Simulation summary

[r2SCAN] orthorhombic cesium vanadium sulfide CsVS3 (C2221): atomic volume = 26.4 Å³/atom
[PBEsol] rhombohedral yttrium zinc indium oxide YZn3InO6 (R3m): softest optical mode frequency at q = 0 (negative if unstable) = 47.62 1/cm
[RPA@r2SCAN] tetragonal titanium zirconium vanadium germanide Ti2ZrVGe2 (P-4m2): enthalpy of formation = -0.51 eV atom⁻¹
[PBEsol] tetragonal intermetallic NbNi4Al5 (P4/mmm): computed band gap E_g = 0.00 eV
[PBEsol+D3(BJ)] orthorhombic K2CsI2Br (Immm): hole conductivity effective mass (directional harmonic mean) = 1.202 m_e
[PET-OMAD-S (machine-learned potential)] cubic copper nitride: atomic volume = 13.4 Å³/atom [measured: volume = 13.87 Å³/atom (diffraction)]
[PBEsol] rhombohedral K2H6GeO6 (R-3): shear modulus (VRH average) = 15.97 GPa, E_VRH = 42.50 GPa, single-crystal elastic constant C11 = 62.22 GPa, single-crystal elastic constant C12 = 19.93 GPa, single-crystal elastic constant C13 = 39.76 GPa
[r2SCAN] tetragonal calcium platinum selenide Ca2PtSe (P4/mmm) (remark: doubtful: two programs disagree under PBEsol): average electron effective mass = 0.18 m_e